monoclinic ZrO2 (P21/c)
functional: hybrid DFT (HSE06)
calculated widest band gap in the vicinity of the Fermi level: 5.208 eV
calculated energy gap between occupied and unoccupied states: 5.208 eV
lab value: band gap = 5.5 eV